Calculated properties

PBEsol gives LuSbO3 in R3m, #160 (remark: doubtful) a hole effective mass mh* harmonically averaged over directions of 2.092 m_e. PBEsol+D3(BJ) gives wurtzite zinc sulfide in P63mc, #186 ([1-100], [11-20] shear strain component = +2.4%) a hole effective mass mh* harmonically averaged over directions of 0.433 m_e. Experiment gives unstrained ZnS (P63mc) a hole mass of 1.4 m_e (along c, top). BEEF-vdW gives yttrium tantalate in Cmc21, #36 (at the lattice parameters of BiTaO4) (remark: doubtful) a hole effective mass mh* harmonically averaged over directions of 3.196 m_e. PBEsol predicts that Lu3AlO6 in Cmc21 (+1.2% biaxial strain in the (100) plane) (remark: doubtful) has a hole effective mass mh* harmonically averaged over directions of 1.957 m_e.